DFT results

- CoPd intermetallic in C2/m: DFT (PBEsol) density of states within about 0.2 eV of the Fermi level 1.124 states/eV per atom, mean Fermi velocity 2.797 10⁵ m/s, spin polarisation near the Fermi level -76.91 %, largest spin moment on one atom 1.967 μB; vs expt.: Co0.5Pd0.5 (alloy, Fm-3m): ordered moment = 1.97 μB (for Co, magnetic diffuse neutron scattering)
- TiNbC (titanium niobium carbide) in P3m1, (11-20)-oriented surface, 7.6 Å film: DFT (PBEsol) surface energy 3.03 J/m2
- titanium nitride, (110)-cut slab, about 9 Å thick: DFT (PBE) density of states within about 0.2 eV of the Fermi level 0.409 states/eV per atom
- PtCdAl2 in P-3m1: PET-OMAD-S (machine-learned potential) formation energy -0.41 eV/atom
- Hf4PdCd intermetallic in C2/m, (100)-oriented surface, 11.8 Å film: DFT (PBEsol) density of states within about 0.2 eV of the Fermi level 1.363 states/eV per atom
- Sn2Pb5GeTe2Se6 in Cm: DFT-LDA (remark: doubtful: it includes the strain energy of another functional's geometry) formation energy -0.34 eV/atom
- ordered Si0.5Ge0.5 in P3m1, phosphorus dopant on a silicon site (PSi), 1 in 18: vdW-DF-cx (remark: doubtful: it includes the strain energy of another functional's geometry) substitution energy 0.25 eV
- lanthanum yttrium oxide(11-20) surface in P3m1, 5.7 Å film: DFT-LDA electron affinity 1.55 eV
- KNaAlGaTe4 in I222: HSE06 hybrid DFT (remark: doubtful: it includes the strain energy of another functional's geometry) energy of mixing from KNaAl2Te4 and KNaGa2Te4 in the I422 structure 0.711 meV/atom
- Sc2GaN3 (scandium gallium nitride) in P-3m1, (10-10)-oriented surface, 8.1 Å film: rev-vdW-DF2 calculated band gap 0.82 eV
- D023 zirconium trialuminide in I4/mmm, tungsten dopant on a zirconium site (WZr), 25% W: r2SCAN meta-GGA density of states within about 0.4 eV of the Fermi level 0.324 states/eV per atom
- Hf2Ta3Nb3C8 in P1, neutral Hf-on-Nb antisite (site 1 of 3), 32-atom cell, from the pure elements: DFT (PBE) formation energy -0.75 eV